Calculated properties

Br<sub>8</sub>CsNbTl<sub>2</sub> (space group P2/m, No. 10) / r2SCAN+rVV10 / atomic volume: 35 Å³ per atom
CoPdTiZn (space group P4mm, No. 99) / r2SCAN meta-GGA / atomic volume: 14 Å³ per atom
ZnHfN2 (space group P3m1) / r2SCAN meta-GGA / atomic volume: 12 Å³ per atom
PtRh<sub>2</sub>Zn<sub>3</sub> (space group P-3m1, No. 164) / r2SCAN meta-GGA / atomic volume: 14 Å³ per atom
Y6PtS4 (space group Cmcm) / r2SCAN meta-GGA / atomic volume: 23 Å³ per atom
K<sub>3</sub>CmSi<sub>2</sub>O<sub>7</sub> (space group P6<sub>3</sub>/mmc, No. 194) / r2SCAN meta-GGA / atomic volume: 16 Å³ per atom
Ca<sub>3</sub>MgSn<sub>12</sub> (space group P4/mmm, No. 123) / r2SCAN meta-GGA / atomic volume: 26 Å³ per atom
C<sub>6</sub>H<sub>10</sub>N<sub>18</sub>O<sub>4</sub> (space group P2<sub>1</sub>/c, No. 14) / r2SCAN+rVV10 / atomic volume: 10 Å³ per atom; vs experimental value: volume 9.88 Å³/atom (173 K, diffraction)
EuCm<sub>3</sub>(PO<sub>4</sub>)<sub>4</sub> (space group Cm, No. 8) / r2SCAN meta-GGA / atomic volume: 13 Å³ per atom
BeF<sub>6</sub>K<sub>2</sub>Sn (space group P1, No. 1) / r2SCAN meta-GGA / atomic volume: 18 Å³ per atom
CaCl<sub>3</sub>Cs<sub>2</sub>F (space group Immm, No. 71) / r2SCAN+rVV10 / atomic volume: 31 Å³ per atom
O<sub>6</sub>TaYb<sub>3</sub> (space group C2/m, No. 12) / r2SCAN meta-GGA / atomic volume: 13 Å³ per atom
Cu<sub>2</sub>La<sub>2</sub>Ru (space group C2/m, No. 12) / r2SCAN meta-GGA / atomic volume: 23 Å³ per atom
O<sub>9</sub>ScSr<sub>3</sub>Ti<sub>2</sub> (space group P-3m1, No. 164) / r2SCAN meta-GGA / atomic volume: 13 Å³ per atom
RbNaHfCl6 (space group P-31c) / r2SCAN+rVV10 / atomic volume: 31 Å³ per atom
AgAl<sub>2</sub>Au<sub>2</sub> (space group P4/mbm, No. 127) / r2SCAN meta-GGA / atomic volume: 17 Å³ per atom
Ba2AuTeSe5 (space group Cmc21) / r2SCAN+rVV10 / atomic volume: 29 Å³ per atom
Co<sub>3</sub>InTi<sub>2</sub> (space group P4/mmm, No. 123) / r2SCAN meta-GGA / atomic volume: 14 Å³ per atom
HTaTe<sub>2</sub> (space group R3m, No. 160) / r2SCAN+rVV10 / atomic volume: 21 Å³ per atom
In<sub>5</sub>Te<sub>3</sub> (space group Cmcm, No. 63) / r2SCAN+rVV10 / atomic volume: 30 Å³ per atom
AuPt<sub>2</sub>Y (space group P4/mmm, No. 123) / r2SCAN meta-GGA / atomic volume: 18 Å³ per atom
La8FeIn2 (space group C2/m) / r2SCAN meta-GGA / atomic volume: 32 Å³ per atom
CoCuScZr (space group F-43m, No. 216) / r2SCAN meta-GGA / atomic volume: 17 Å³ per atom
CuF<sub>6</sub>K<sub>2</sub>Pd (space group I4/mmm, No. 139) / r2SCAN meta-GGA / atomic volume: 14 Å³ per atom